First-principles data

Bi1 Gd1 O2 S1 (P3m1) by DFT-HSE06 -> calculated least direct gap 3.76 eV, calculated band gap with spin-orbit coupling 2.63 eV
Ac1 Cl2 H1 (P2_1/m) by DFT-r2SCAN -> calculated least direct gap 4.63 eV, calculated band gap with spin-orbit coupling 4.59 eV
Ba3 Bi1 P1 (P2_1/c) by DFT-HSE06 -> calculated least direct gap 1.17 eV, calculated band gap with spin-orbit coupling 0.84 eV, calculated least direct gap with spin-orbit coupling 1.00 eV
Be1 Mn1 O5 Pa1 (C2/c) by r2SCAN+U -> calculated least direct gap 2.36 eV, calculated band gap with spin-orbit coupling 2.36 eV
Au1 In1 Mg2 S4 (I-42m) by DFT-HSE06 -> calculated least direct gap 2.16 eV, calculated band gap with spin-orbit coupling 2.05 eV, calculated least direct gap with spin-orbit coupling 2.05 eV
PdPaF6 (P-1) by DFT-HSE06 -> calculated least direct gap 2.01 eV
Na3 Nd2 Pm1 Te6 (C2/m) by r2SCAN+rVV10 (remark: 4f levels left out) -> calculated least direct gap 1.90 eV, calculated band gap with spin-orbit coupling 1.08 eV, calculated least direct gap with spin-orbit coupling 1.78 eV
Mg1 Na4 Se6 Si2 (C2) by DFT-HSE06 -> calculated least direct gap 3.78 eV, calculated band gap with spin-orbit coupling 3.70 eV; vs measured: band gap = 2.85 eV (UV-vis-NIR diffuse reflectance)
Br1 I1 P2 Sr4 (R-3m) by DFT-HSE06 -> calculated least direct gap 2.37 eV, calculated band gap with spin-orbit coupling 2.21 eV, calculated least direct gap with spin-orbit coupling 2.37 eV
Ge2 N2 O1 (Imm2) by DFT-HSE06 -> calculated least direct gap 4.62 eV, calculated band gap with spin-orbit coupling 4.25 eV
Cs2IF7 (C2/c) by DFT-HSE06 -> calculated least direct gap 5.02 eV, calculated band gap with spin-orbit coupling 4.80 eV, calculated least direct gap with spin-orbit coupling 4.83 eV
Ba1 O6 Po1 Te1 (P312) by DFT-HSE06 -> calculated least direct gap 4.42 eV, calculated band gap with spin-orbit coupling 3.42 eV, calculated least direct gap with spin-orbit coupling 3.44 eV
calcium fluoride (P4_2/mnm) by DFT-HSE06 -> calculated least direct gap 8.98 eV, calculated band gap with spin-orbit coupling 8.98 eV; vs measured: CaF2 (Fm-3m): band gap = 12.1 eV (bulk); CaF2 (fluorite, Fm-3m): smallest direct gap = 11.7 eV (single crystal, Γ15-Γ1 interband transition, above exciton peak, reflection spectra)
Ca1 O6 Os2 (P-31m) by DFT-HSE06 -> calculated least direct gap 2.57 eV
Cr6 La1 S8 (R-3) by DFT-HSE06 -> calculated least direct gap 0.21 eV
B12 Cu2 Na2 O21 (C2/c) by r2SCAN+U -> calculated least direct gap 2.80 eV
As1 Ca1 Cl1 O2 (P2_1/m) by DFT-HSE06 -> calculated least direct gap 5.42 eV, calculated band gap with spin-orbit coupling 4.79 eV
At1 La1 Li2 O6 (R-3) by DFT-r2SCAN -> calculated least direct gap 2.12 eV, calculated band gap with spin-orbit coupling 2.00 eV, calculated least direct gap with spin-orbit coupling 2.17 eV
In2GaF5 (P4/mmm) by DFT-HSE06 -> calculated least direct gap 3.99 eV, calculated band gap with spin-orbit coupling 3.74 eV
Bi6 Mg1 O15 P2 (C2) by DFT-HSE06 -> calculated least direct gap 4.20 eV, calculated band gap with spin-orbit coupling 3.81 eV, calculated least direct gap with spin-orbit coupling 3.81 eV
Ba3 Pb1 S6 U1 (R-3c) by DFT-HSE06 -> calculated least direct gap 2.57 eV
C7H8ClCuN3O2 (P-1) by DFT-HSE06 -> calculated least direct gap 3.53 eV
TlGdMnS3 (Cmcm) by DFT-HSE06 -> calculated least direct gap 2.88 eV, calculated band gap with spin-orbit coupling 2.75 eV
F5 La1 Ni1 (C2/c) by DFT-HSE06 -> calculated least direct gap 6.39 eV
Ba2 O6 Pa1 Tl3 (C2/m) by DFT-HSE06 -> calculated least direct gap 3.06 eV, calculated band gap with spin-orbit coupling 2.71 eV, calculated least direct gap with spin-orbit coupling 2.90 eV
Ac1 Ba2 Na1 Te4 (P2/m) by r2SCAN+rVV10 -> calculated least direct gap 1.42 eV, calculated band gap with spin-orbit coupling 1.18 eV
K2NaLiI4 (Imma) by r2SCAN+rVV10 -> calculated least direct gap 4.49 eV, calculated band gap with spin-orbit coupling 4.18 eV
Li2RhO3 (Fddd) by DFT-HSE06 -> calculated least direct gap 1.25 eV
Ca1 Np2 O9 Rb3 (P-3m1) by DFT-HSE06 -> calculated least direct gap 2.35 eV
barium gallate (P6_3) by DFT-r2SCAN -> calculated least direct gap 3.76 eV
I4 In1 Mn1 Tl1 (P2_1/m) by DFT-HSE06 -> calculated least direct gap 3.10 eV, calculated band gap with spin-orbit coupling 2.82 eV
ScNbPd2Sn2 (Pmn21) by DFT-HSE06 -> calculated least direct gap 0.72 eV, calculated band gap with spin-orbit coupling 0.56 eV, calculated least direct gap with spin-orbit coupling 0.69 eV